Calculated properties

Within r2SCAN, the (111) surface of Na (Im-3m, No. 229) (film thickness 4.8 Å) (remark: doubtful: the k-mesh, or the interpolation on it, may be too coarse) is found to have a work function of 2.71 eV. Experiment gives Na (Im-3m) a work function of 2.75 eV.
Within LDA, the (110) surface of Cr5V3 (P4/mmm, No. 123) (film thickness 10.1 Å) is found to have a work function of 4.97 eV.
The (110) surface of TiIrCuAl (F-43m) (10.7 Å film) was studied in rMS-RPBEl, where its work function equals 4.22 eV.
The (100) surface of Ti6CN2O3 (C2/m, No. 12) (film thickness 12.8 Å) was studied in HSE12, where its work function equals 1.94 eV.
A neutral As-on-Te antisite (6-fold site) in a sheet of As2Te3 (35-atom cell) was studied in HSE06 (remark: doubtful), where its work function equals 5.17 eV.
The (11-20) surface of Cu4NiPtCo2 (P3m1, No. 156) (film thickness 6.4 Å) was studied in r2SCAN, where its work function equals 4.62 eV.
The (110) surface of FeB-type TiB (film thickness 8.1 Å) was studied in r2SCAN, where its work function equals 3.86 eV.
Within r2SCAN, the (10-10) surface of Y3PBi2 (P-3m1, No. 164) (film thickness 10.9 Å) is found to have a work function of 3.35 eV.